## Hf2TaGe6 (C222)
HSE06 results
calculated band gap: 0.00 eV

## CsYSnCl6 (P312), (11-20) surface, 14.3 Å film
HSE12s results
calculated band gap: 4.58 eV

## cubic perovskite strontium ferrate(IV) (Pm-3m)
r2SCAN+rVV10 results
DOS near EF (about ±0.4 eV): 0.165 states/eV per atom
spin polarization near the Fermi level: 11.11 %
largest local magnetic moment (spin contribution): 3.290 μB
measured: ordered moment 2.96 μB (for Fe, at 2 K, by neutron diffraction, on a single crystal)

## Mn2FeCo (R3m)
MEAM (force field) results
frequency of the lowest Γ-point optical mode (negative values denote imaginary frequencies): 76.58 cm^-1

## LiSeAsS(0 1 0) slab (Cm), d_slab = 10.6 Å
TASK results
valence band maximum below the vacuum level: 5.20 eV

## orthorhombic perovskite strontium zirconate (Pnma), Zr-site Mo, 25% Mo-doped
PBEsol results
remark: doubtful: the moment doesn't fit the electron count, so bands are partly filled on this k-mesh
total spin moment per cell: 1.833 μB
largest local magnetic moment (spin contribution): 0.985 μB

## TaTe3 (P21/m), isolated sheet, 1-layer slab
HSE03 results
calculated band gap: 0.00 eV

## ReSTe (F-43m), Re-site Ge, substituted fraction x = 1/16
LDA results
remark: doubtful: it includes the strain energy of another functional's geometry
substitution energy: 1.74 eV

## Bi2SSe2 (C2/m)
PET-OMat-S+D3(BJ) (machine-learned potential) results
volume: 27.3 Å³/atom

## Rb3CrH6(1 1 0) slab (Fm-3m), d_slab = 9.3 Å
PBEsol results
valence band maximum below the vacuum level: 3.33 eV

## PdGeS3 (Cmc21), isolated sheet, 2-layer
HLE16 results
calculated minimum direct energy gap: 1.207 eV

## AlSiCN (P3m1), Si-site vanadium, substituted fraction x = 1/18
M06-SX results
remark: doubtful
calculated widest band gap in the vicinity of the Fermi level: 1.618 eV

## Nb2B3(0 0 1) slab (Cmcm), d_slab = 7.8 Å
optPBE-vdW results
remark: doubtful: it includes the strain energy of another functional's geometry
surface energy γ: 3.10 J/m^2

## FeCo2Pt3Ni2(1 1 0) slab (P4mm), d_slab = 9.4 Å
SOGGA results
net magnetic moment μ: 1.15 μ_B/atom

## ordered PbS0.5Te0.5 (P-1), neutral vacancy on the S sublattice, 32-atom supercell, elemental reference states
LDA results
remark: doubtful: it includes the strain energy of another functional's geometry
energy of formation: 2.09 eV

## Ru2Al3 (I4/mmm)
optB88-vdW results
DOS near EF (about ±0.4 eV): 0.321 states/eV per atom

## Pd2Sn3 (P63/mmc)
PBEsol results
frequency of the lowest Γ-point optical mode (negative values denote imaginary frequencies): 43.73 cm^-1

## Sc2S2Se(1 0 0) slab (Immm), d_slab = 3.7 Å
PBEsol results
valence band maximum below the vacuum level: 5.59 eV

## D019 Ti3Sn, Sn-site Li, substituted fraction x = 1/6
HSE06 results
DOS near EF (about ±0.4 eV): 0.665 states/eV per atom

## LiAuH2(11-20) slab (R-3m), d_slab = 7.8 Å
rev-vdW-DF2 results
remark: doubtful: it includes the strain energy of another functional's geometry
surface energy γ: 0.49 J/m^2

## TiCo4Au (F-43m), Au-site Cu, substituted fraction x = 1/4
PBEsol results
DOS near EF (about ±0.4 eV): 1.269 states/eV per atom
spin polarization near the Fermi level: -57.87 %
largest local magnetic moment (spin contribution): 1.270 μB

## ordered Cs2AuCuTe0.5SeS0.5 (P1)
r2SCAN results
volume: 39.1 Å³/atom

## La2Pd3AlSi4 (P-4m2), neutral H interstitial, 40-atom supercell
r2SCAN results
largest host-atom relaxation distance: 0.074 Å

## B82-Zr2Al (P63/mmc)
rev-vdW-DF2 results
elastic stiffness constant C33: 194.5 GPa
elastic stiffness constant C44: 55.08 GPa
Poisson's ratio (Voigt–Reuss–Hill average): 0.281
isotropic aggregate VP: 5.596 km s⁻¹
aggregate shear-wave velocity VS: 3.087 km s⁻¹
Debye temperature (elastic): 373.6 K